Calculated properties

GGA-PBEsol run on NiIBr, sheet, +2% biaxial strain in its plane finished: magnetic moment = 0.67 μB/atom
HSE06@PBE run on Cd3MgO4 (P3m1, trigonal) finished: calculated smallest direct gap = 1.443 eV
PBE+U run on VAgF5 (Pnma, orthorhombic) finished: formation energy = -2.55 eV/atom
DFT-LDA run on 4H-SiC, started as P63mc (form 1) finished: volume = 10.2 Å³/atom [expt.: SiC (R3m): volume 10.35 Å³/atom (diffraction)]
GGA-PBE run on PtPd2Fe (Pmmm, orthorhombic) finished: density of states within about 0.2 eV of the Fermi level = 0.925 states/eV per atom, mean Fermi velocity = 3.301 10⁵ m/s, spin polarisation near the Fermi level = -31.44 %, largest spin moment on one atom = 3.145 μB
GFN1-xTB (tight binding) run on spinel CdGa2O4 (Fd-3m), -2% uniaxial strain along [110] finished: volume = 12.2 Å³/atom
PBE+D3(BJ) run on W3NbS8 (P-6m2, hexagonal), +2.4% biaxial strain in the (0001) plane, other dimensions held (remark: doubtful: the average over energy may be far from the value at the Fermi level itself, and can even change the other way) finished: density of states within about 0.4 eV of the Fermi level = 0.192 states/eV per atom
GGA-PBEsol run on Al3Ga3In2N8 (Pm, monoclinic), Pm order with 67% unlike pairs finished: volume = 12.0 Å³/atom
SevenNet-0 (machine-learned potential) run on PbBaGe2O6 (P4/mmm, tetragonal) finished: volume = 12.3 Å³/atom
PBE+D3(BJ) run on TaSSe (P-6m2, hexagonal) finished: density = 8.249 g/cm³, mean distance to the nearest neighbour = 2.532 Å, lattice constant a = 3.360 Å, lattice constant c = 12.02 Å, mean distance from the Ta site to its 6 nearest neighbours = 2.532 Å
GGA-PBE run on GeZr2O6 (C2, monoclinic) finished: mean distance from the Zr site to its 4 nearest neighbours = 1.967 Å
GGA-PBEsol run on Co5Ir3 (Fmm2, orthorhombic), -1.2% biaxial strain in the (100) plane finished: density of states within about 0.2 eV of the Fermi level = 1.134 states/eV per atom, spin polarisation near the Fermi level = -5.62 %, largest spin moment on one atom = 1.536 μB, energy relative to the unstrained cell = 5.983 meV/atom, mean in-plane stress, positive in tension = -6.625 GPa
DFT-LDA run on Nb2Ta2HfC5 (Imm2, orthorhombic), +2% biaxial strain in the (001) plane finished: density of states within about 0.2 eV of the Fermi level = 0.312 states/eV per atom
GGA-PBE run on Si7C3 (R3m, rhombohedral), +0.75% biaxial strain in the (0001) plane finished: volume = 13.6 Å³/atom
GGA-PBE run on BaSrTiSnO6 (F-43m) (remark: doubtful) finished: hole mass (harmonic mean over directions) = 1.158 m_e
r²SCAN run on PtSrAs (P6_3/mmc, hexagonal), -2.4% uniaxial strain along [1-100] finished: density of states within about 0.2 eV of the Fermi level = 0.549 states/eV per atom, energy relative to the unstrained cell = 4.400 meV/atom, uniaxial stress, positive in tension = -2.614 GPa